BaYAgSSe2 (space group Cmcm, No. 63) | r2SCAN meta-GGA | mean electronic relative permittivity: 6.332 | long-wavelength refractive index (mean over directions): 2.516
NaCl-type ScP | TASK | density of states within about 0.2 eV of the Fermi level: 0.078 states/eV per atom
HfO2 (space group C2/m, No. 12) | DFT (PBEsol) | volume: 14.4 Å³ per atom; vs experiment: HfO2 (P21/c): volume 11.53 Å³/atom (diffraction)
ScCd2 (space group P6/mmm, No. 191), in the unit cell of ScZn2 | r2SCAN meta-GGA (remark: without LO-TO splitting) | highest zone-center phonon: 286 cm⁻¹
kawazulite (Bi2Te2Se) | DFT-LDA (remark: without LO-TO splitting) | highest zone-center phonon: 151 cm⁻¹; vs experiment: highest zone-centre phonon 154.7 cm⁻¹ (4 K, Raman scattering)
CsTlZrF6 (space group P312) | r2SCAN meta-GGA (remark: doubtful: two programs disagree under PBEsol) | lattice constant c: 5.589 Å
La2Rh2Ag (space group P2/m, No. 10) | r2SCAN meta-GGA | density of states within about 0.4 eV of the Fermi level: 0.558 states/eV per atom | highest zone-centre vibration of the computed cell: 164.0 cm⁻¹
Ta4NiCo (space group I422), +1% uniaxial strain along [001] | DFT (PBEsol) (remark: without LO-TO splitting) | highest zone-center phonon: 328 cm⁻¹
Y2SeH4 (space group R-3m, No. 166) | DFT (PBEsol) | volume: 12.1 Å³ per atom
TaW3 (space group Cmcm) | MACE-MPA-0 (machine-learned potential) | lowest optical phonon at the zone centre (negative if imaginary): 132.7 cm⁻¹
NbWCN (space group I41md, No. 109) | r2SCAN meta-GGA | formation energy: -0.37 eV per atom
Nb3Pd (space group Cmmm) | r2SCAN+SOC | computed band gap: 0.00 eV